compound  system  theory  volume [Å³/atom]  expt.
β-silicon carbide  under biaxial strain of +3% in the (110) plane  LDA  10.6  unstrained SiC (F-43m): volume = 10.35 Å³/atom (diffraction)